Computed values

DFT-r2SCAN run on orthorhombic ordered Sc0.75In0.25N (space group Cmmm) finished: calculated band gap = 1.2 eV
HSE06@PBE run on trigonal LaYO3 (space group P3m1), -3.6% biaxial strain in the (0001) plane, other dimensions held finished: calculated band gap = 6.0 eV
DFT-PBEsol run on Ni3Zn3Ge2 (space group Pmm2), +2.25% shear strain between [001] and [010] finished: calculated band gap = 0.0 eV
PBE+rVV10L run on NbWHf2Ge8 (space group Pmmm) finished: calculated band gap = 0.0 eV
PW91 run on cubic NaGe (space group Fd-3m) finished: calculated band gap = 0.0 eV
PW91 run on hexagonal NbRuB (space group P-62m), on the lattice of NbFeB finished: calculated band gap = 0.0 eV; vs experiment: unstrained NbRuB (Pmma): band gap = 0 eV (a metal, no gap)
HSE06@PBE run on orthorhombic ordered Sn0.5Si0.5O2 (space group Cmmm) finished: calculated band gap = 4.0 eV
DFT-PBE run on orthorhombic Ga4N3As (space group Pmm2), +2.25% shear strain between [010] and [100] finished: calculated band gap = 0.0 eV
DFT-HSE06 run on trigonal LuCuPI (space group P3m1) finished: calculated band gap = 2.4 eV
DFT-PBEsol run on rhombohedral AlGaZnO4 (space group R3m) finished: calculated band gap = 1.9 eV
DFT-HSE06 run on cubic Ba2OsInO6 (space group Fm-3m) (remark: not the ground state) finished: calculated band gap = 2.2 eV
HSE06@PBE run on trigonal ordered InSe0.75S0.25 (space group P3m1) finished: calculated band gap = 1.0 eV